Calculated properties

Task: estimate the AM05 result for BaPbZrNbO6 (F-43m) (remark: doubtful: it includes the strain energy of another functional's geometry).
Answer: formation energy per atom -2.60 eV per atom

Q: What does PBE give for CoNiTe₂ (P-3m1, trigonal) (under 5 GPa)?
A: The lattice parameter along the a axis is 3.920 Å, the c-axis lattice parameter is 5.208 Å, the density is 8.934 g/cm³, the mean nearest-neighbor separation is 2.590 Å, the minimum distance from Ni to its nearest neighbors is 2.604 Å and the maximum distance from Ni to its first-shell neighbors is 2.638 Å.

Q: What does PET-OMat-S (machine-learned potential) give for AlAs₅Ga₅N (Pm, monoclinic)?
A: The frequency of the lowest Γ-point optical mode (negative values denote imaginary frequencies) is 50.33 cm-1.

Q: What does PBE give for AsO₁₀PSb₂ (C2, monoclinic) ([001] axis strained by -2.25%, remaining dimensions unchanged)?
A: The reciprocal of the direction-averaged inverse hole effective mass is 2.250 m₀, the total energy per atom referenced to zero strain is 5.321 meV atom⁻¹ and the uniaxial stress σ (positive in tension) is -5.236 GPa.

Q: What does HSE06@PBE give for CdSnO3 (Pnma) (+0.75% uniaxial strain along [010])?
A: The calculated lowest direct bandgap is 2.461 eV.
In experiments on unstrained CdSnO3 (Pnma), the band gap is 3.0 eV (powder).

Q: What does HSE03 give for a sheet of GaInSe₂ (+0.8% uniaxial strain along the shortest lattice vector)?
A: The calculated lowest direct bandgap is 2.060 eV.

Q: What does LDA give for Mo₃Te₈W (Imm2, orthorhombic) ([001] axis strained uniaxially by +1.5%)?
A: The calculated lowest direct bandgap is 0.836 eV.

Task: estimate the SevenNet-l3i5 (machine-learned potential) result for AlGaSb₂ (Pmn2₁, orthorhombic).
Answer: θ_D from the mean sound velocity 203.2 K